Computed values

## ZnAl$_{4}$P$_{4}$S [P3m1], temperature: 300, grain: 20
DFT-r2SCAN results
lattice contribution to the c-axis thermal conductivity at 300 K from Boltzmann transport theory at the r2SCAN level: 15.44 W/(m K)

## BaSnGeAs$_{2}$ [P4$_{2}$mc], temperature: 300
DFT-r2SCAN results
lattice contribution to the c-axis thermal conductivity at 300 K from Boltzmann transport theory at the r2SCAN level: 0.84 W/(m K)

## SrMg2F6 [Pnma], temperature: 300
DFT-r2SCAN results
lattice contribution to the c-axis thermal conductivity at 300 K from Boltzmann transport theory at the r2SCAN level: 3.93 W/(m K)

## monoclinic ZnAs$_{2}$, temperature: 300
DFT-r2SCAN results
lattice contribution to the c-axis thermal conductivity at 300 K from Boltzmann transport theory at the r2SCAN level: 12.38 W/(m K)

## Al2SnO5 [Pbam], temperature: 300, grain: 20
DFT-r2SCAN results
lattice contribution to the c-axis thermal conductivity at 300 K from Boltzmann transport theory at the r2SCAN level: 32.92 W/(m K)

## B7O3N5 [R3m], temperature: 300, grain: 20
DFT-r2SCAN results
lattice contribution to the c-axis thermal conductivity at 300 K from Boltzmann transport theory at the r2SCAN level: 120.61 W/(m K)

## BiCdTeI$_{3}$ [P3m1], temperature: 300
r2SCAN+rVV10 results
lattice contribution to the c-axis thermal conductivity at 300 K from Boltzmann transport theory at the r2SCAN level: 0.35 W/(m K)

## ZnSiCO [R3m], temperature: 300, grain: 20
DFT-r2SCAN results
lattice contribution to the c-axis thermal conductivity at 300 K from Boltzmann transport theory at the r2SCAN level: 31.89 W/(m K)

## CuAlSi$_{2}$As$_{4}$ [I-4], temperature: 300
DFT-r2SCAN results
lattice contribution to the c-axis thermal conductivity at 300 K from Boltzmann transport theory at the r2SCAN level: 28.63 W/(m K)

## 2H-GeSi, temperature: 300
DFT-r2SCAN results
lattice contribution to the c-axis thermal conductivity at 300 K from Boltzmann transport theory at the r2SCAN level: 98.48 W/(m K)
r2SCAN gain in phonon thermal conductivity at 300 K with all elements monoisotopic: 42.0 %

## K$_{2}$Ba$_{3}$Ta$_{2}$W$_{2}$O$_{15}$ [P-3m1], temperature: 300
DFT-r2SCAN results
lattice contribution to the c-axis thermal conductivity at 300 K from Boltzmann transport theory at the r2SCAN level: 0.99 W/(m K)

## wurtzite ZnS [P6$_{3}$mc], temperature: 300
r2SCAN+rVV10 results
lattice contribution to the c-axis thermal conductivity at 300 K from Boltzmann transport theory at the r2SCAN level: 39.29 W/(m K)
measured: ZnS (phase not stated): thermal conductivity 0.26 W/(cm K) (300 K)

## CsSbTe4 [P-1], temperature: 300
r2SCAN+rVV10 results
lattice contribution to the c-axis thermal conductivity at 300 K from Boltzmann transport theory at the r2SCAN level: 0.28 W/(m K)

## zircon-type YAsO$_{4}$, temperature: 300
DFT-r2SCAN results
lattice contribution to the c-axis thermal conductivity at 300 K from Boltzmann transport theory at the r2SCAN level: 17.68 W/(m K)
phonon thermal conductivity divided by linear expansion coefficient at 300 K from r2SCAN: 3.49 MW/m

## IrPtP$_{3}$S [P2$_{1}$], temperature: 300
DFT-r2SCAN results
lattice contribution to the c-axis thermal conductivity at 300 K from Boltzmann transport theory at the r2SCAN level: 47.10 W/(m K)

## WSeS [P-6m2], temperature: 300
r2SCAN+D4 results
lattice contribution to the c-axis thermal conductivity at 300 K from Boltzmann transport theory at the r2SCAN level: 1.15 W/(m K)

## BeSiO$_{3}$ [Ibam], temperature: 300
DFT-r2SCAN results
lattice contribution to the c-axis thermal conductivity at 300 K from Boltzmann transport theory at the r2SCAN level: 30.25 W/(m K)

## Si$_{3}$BC$_{3}$P [R3m], temperature: 300, grain: 20
r2SCAN+rVV10 results
lattice contribution to the c-axis thermal conductivity at 300 K from Boltzmann transport theory at the r2SCAN level: 337.55 W/(m K)

## CdCl$_{2}$ [R-3m], temperature: 300
r2SCAN+rVV10 results
lattice contribution to the c-axis thermal conductivity at 300 K from Boltzmann transport theory at the r2SCAN level: 0.94 W/(m K)

## La$_{2}$GaAlO$_{6}$ [P2$_{1}$/c], temperature: 300
DFT-r2SCAN results
lattice contribution to the c-axis thermal conductivity at 300 K from Boltzmann transport theory at the r2SCAN level: 5.39 W/(m K)

## BiIrTe [P213], temperature: 300
r2SCAN+rVV10 results
lattice contribution to the c-axis thermal conductivity at 300 K from Boltzmann transport theory at the r2SCAN level: 13.66 W/(m K)

## Cs$_{5}$GeSb$_{2}$As [Pnma], temperature: 300
DFT-r2SCAN results
lattice contribution to the c-axis thermal conductivity at 300 K from Boltzmann transport theory at the r2SCAN level: 0.15 W/(m K)

## Hg$_{2}$GeTe$_{4}$ [I-4], temperature: 300
DFT-r2SCAN results
lattice contribution to the c-axis thermal conductivity at 300 K from Boltzmann transport theory at the r2SCAN level: 0.81 W/(m K)
measured: thermal conductivity 1 W/(m K) (polycrystal, 323 K, less the electrons' part)

## Y$_{5}$TaMo$_{2}$O$_{16}$ [P2/c], temperature: 300
DFT-r2SCAN results
lattice contribution to the c-axis thermal conductivity at 300 K from Boltzmann transport theory at the r2SCAN level: 2.73 W/(m K)

## Cu$_{2}$SiTe$_{3}$ [Cc], temperature: 300
DFT-r2SCAN results
lattice contribution to the c-axis thermal conductivity at 300 K from Boltzmann transport theory at the r2SCAN level: 6.35 W/(m K)

## Li5SrMgBi3 [R3m], temperature: 300
r2SCAN+rVV10 results
lattice contribution to the c-axis thermal conductivity at 300 K from Boltzmann transport theory at the r2SCAN level: 1.25 W/(m K)

## LaAlTeO$_{6}$ [P312], temperature: 300
DFT-r2SCAN results
lattice contribution to the c-axis thermal conductivity at 300 K from Boltzmann transport theory at the r2SCAN level: 7.26 W/(m K)

## YbYHf$_{2}$Si$_{8}$C$_{3}$N$_{11}$ [P1], temperature: 300
DFT-r2SCAN results
lattice contribution to the c-axis thermal conductivity at 300 K from Boltzmann transport theory at the r2SCAN level: 2.10 W/(m K)

## rutile GeO$_{2}$, temperature: 300, grain: 5
DFT-r2SCAN results
lattice contribution to the c-axis thermal conductivity at 300 K from Boltzmann transport theory at the r2SCAN level: 62.23 W/(m K)
measured: GeO2 (P42/mnm): thermal conductivity 52.9 W/(m K) (film, 1100 nm, along c, 300 K, time-domain thermoreflectance)

## YGeTaO$_{6}$ [P312], temperature: 300
DFT-r2SCAN results
lattice contribution to the c-axis thermal conductivity at 300 K from Boltzmann transport theory at the r2SCAN level: 5.87 W/(m K)

## Bi$_{2}$P$_{3}$N$_{7}$ [P-42$_{1}$m], temperature: 300
DFT-r2SCAN results
lattice contribution to the c-axis thermal conductivity at 300 K from Boltzmann transport theory at the r2SCAN level: 2.47 W/(m K)

## CaRu$_{2}$H$_{6}$ [Pnma], temperature: 300
DFT-r2SCAN results
lattice contribution to the c-axis thermal conductivity at 300 K from Boltzmann transport theory at the r2SCAN level: 5.35 W/(m K)